Calculations on H₆Li₂O₆Pt [P3̄] with HSE06+D3 yield a unit-cell edge length a of 5.311 Å, a c lattice constant of 4.464 Å, a D_calc of 4.735 g cm⁻³, an average nearest-neighbor distance ⟨d_NN⟩ of 1.181 Å, a minimum first-shell coordination distance d_min of H of 0.973 Å and a d_max from H to its first coordination shell of 0.973 Å. Experimentally, H6Li2O6Pt (P-3) has a = 5.341 Å.